DFT results

Q: What does MACE-MPA-0 (machine-learned potential) give for S$_{5}$SbTa (I4mm)?
A: The volume is 35.5 Å³ per atom.

Task: estimate the r²SCAN result for HgMnV3O10 (C2/m).
Answer: largest spin moment on one atom 2.720 μB

Q: What does GGA-PBE give for Cl$_{6}$Na$_{2}$WZr (P$\bar{3}$m1)?
A: The mean electron effective mass is 0.10 electron masses.

Task: estimate the PET-MAD-S 1.6 (machine-learned potential) result for Ti3AlN (Pm-3m) (at 3 GPa) (remark: without LO-TO splitting).
Answer: highest zone-center phonon frequency 680 cm⁻¹

Q: What does r²SCAN give for wolframite-type MgO$_{4}$W (P2/c)?
A: The calculated smallest direct gap is 3.705 eV.
In the lab, it shows a band gap of 4.95 eV (77 K, excitation threshold of thermally stimulated luminescence).

Q: What does GGA-PBEsol give for O$_{3}$SnSr (Pm$\bar{3}$m) (on the lattice of SrTiO3)?
A: The bulk modulus is 273 GPa.

Task: estimate the LDA+U result for I$_{2}$OTeV$_{2}$ (Pmm2).
Answer: density of states within about 0.2 eV of the Fermi level 0.848 states/eV per atom

Task: estimate the GGA-PBEsol result for AuCu3-type Sn$_{3}$Y (-1.2% uniaxial strain along [111]).
Answer: volume 24.9 Å³ per atom